Computed values

Calculations on CrMn$_2$Se$_3$ (C2/m, monoclinic) with DFT (PBEsol) yield a V/N of 17.0 Å^3/atom.

Calculations on ordered Mo$_{0.5}$W$_{0.5}$S$_2$ (P$\bar{6}$m2, hexagonal) with r2SCAN+D3(BJ) yield a V/N of 17.9 Å^3/atom.

As measured, FeRh (Pm-3m) has a volume of 13.41 Å³/atom (diffraction). Calculations on B2 FeRh (Pm-3m) with DFT (r2SCAN) yield a V/N of 13.4 Å^3/atom.

With DFT (PBE), we obtain for RhPt2 (P-3m1) (+0.75% biaxial strain in the (0001) plane) a V/N of 15.2 Å^3/atom.

When Mg2Sn (Fm-3m) at ambient pressure is measured, the volume is 25.73 Å³/atom (diffraction). With DFT (PBEsol), we obtain for cubic Mg$_2$Sn (at 2 GPa) a V/N of 24.5 Å^3/atom.

Calculations on ordered AlP$_{0.5}$As$_{0.5}$ (P3m1, trigonal) with GFN1-xTB (tight binding) yield a V/N of 21.4 Å^3/atom.

Calculations on cubic AgMnF4 (P-43m, #215) with MACE-MPA-0 (machine-learned potential) yield a V/N of 18.4 Å^3/atom.

With PET-OMat-S (machine-learned potential), we obtain for In2NiSn (Fm-3m) a V/N of 22.0 Å^3/atom.